First-principles data

We ran HSE06 on Cd4Zn2S3Te3 in Cm (-0.5% biaxial strain in the (001) plane) and found that its calculated bandgap energy is 1.01 eV. We ran PBEsol+SOC on trigonal NiAgPd<sub>2</sub>Al<sub>2</sub> intermetallic in P3m1 and found that its calculated bandgap energy is 0.00 eV. We ran HSE06+D3 on triclinic C<sub>4</sub>H<sub>15</sub>B<sub>11</sub>Br<sub>6</sub>Ge in P-1 and found that its calculated bandgap energy is 4.95 eV. When TiNiGe in P-62m (-1.6% biaxial strain in the (10-10) plane) is calculated with revTPSS, the calculated bandgap energy is 0.00 eV. When monoclinic InGa<sub>6</sub>P<sub>4</sub>Sb<sub>3</sub> in Cm is calculated with PBEsol+D3(BJ) (remark: doubtful: the gap is so narrow that the bands may be crossed or inverted), the calculated bandgap energy is 0.07 eV. When cubic Pb<sub>2</sub>YSbO<sub>6</sub> in Fm-3m is calculated with LDA, the calculated bandgap energy is 2.36 eV. When tetragonal tungsten molybdenum oxide (W<sub>3</sub>MoO<sub>12</sub>) in I4mm (+2% biaxial strain in the (110) plane, other dimensions held) is calculated with GW (G0W0 from r²SCAN), the calculated bandgap energy is 1.09 eV. We ran LDA on triclinic CH<sub>7</sub>Ga<sub>3</sub>O in P-1 and found that its calculated bandgap energy is 2.52 eV. When CTe2 in Pbcn is calculated with MS1, the calculated bandgap energy is 0.95 eV. When Cu2MgCl4 in Fmm2 is calculated with PBEsol0, the calculated bandgap energy is 4.08 eV. We ran rMGGAC on trigonal TaMoCo<sub>4</sub> intermetallic in P-3m1 and found that its calculated bandgap energy is 0.00 eV. We ran WC on tetragonal strontium copper nickel phosphide (Sr<sub>2</sub>CuNi<sub>3</sub>P<sub>4</sub>) in P-4m2 and found that its calculated bandgap energy is 0.00 eV. We ran HSE06 on trigonal hafnium titanium phosphide (Hf<sub>3</sub>TiP<sub>4</sub>) in P-3m1 and found that its calculated bandgap energy is 0.00 eV. We ran PBEsol on Ag2InGaSe4 in I-4 and found that its calculated bandgap energy is 1.22 eV. When AgGa0.5In0.5Se2 (alloy, I-42d) is measured, the band gap is 1.4 eV (optical transmission edge). We ran PBEsol on Mn3Sn2 in Pnma (+3.6% shear strain between [100] and [010]) and found that its calculated bandgap energy is 0.00 eV. When hexagonal cesium rubidium sodium arsenide (CsRbNaAs) in P6<sub>3</sub>mc (at 1 GPa) is calculated with DD-r²SCANH, the calculated bandgap energy is 1.32 eV. We ran HLE16 on rhombohedral potassium cadmium tin bromide (K<sub>2</sub>CdSnBr<sub>6</sub>) in R3 and found that its calculated bandgap energy is 2.59 eV. We ran HSE06 on trigonal hafnium aluminum gallium nitride (Hf<sub>6</sub>AlGaN) in P3m1 and found that its calculated bandgap energy is 0.00 eV. We ran r2SCAN on PbBeZn2Te4 in P3m1 and found that its calculated bandgap energy is 0.57 eV. When monoclinic B<sub>2</sub>ClBr<sub>5</sub> in Pm (at 1 GPa) is calculated with DSH, the calculated bandgap energy is 6.63 eV. We ran HSE06 on Fr2NaLiSe2 in P-4m2 and found that its calculated bandgap energy is 2.68 eV. We ran HSE06+D3(BJ) on trigonal TiW<sub>3</sub>S<sub>4</sub>Se<sub>4</sub> in P3m1 (remark: doubtful) and found that its calculated bandgap energy is 0.20 eV. We ran r²SCAN+D3(BJ)-ATM on monoclinic Cu<sub>2</sub>SiS<sub>3</sub> (+3% biaxial strain in the (001) plane, other dimensions held) and found that its calculated bandgap energy is 1.44 eV. Measurements on unstrained Cu2SiS3 (Cc) find a band gap of 2.56 eV (powder). We ran mTASK on N-Nb<sub>2</sub>O<sub>5</sub> in C2/m (+3% biaxial strain in the (100) plane) and found that its calculated bandgap energy is 2.66 eV. When unstrained Nb2O5 (phase not stated) is measured, the band gap is 3.4 eV (approximate).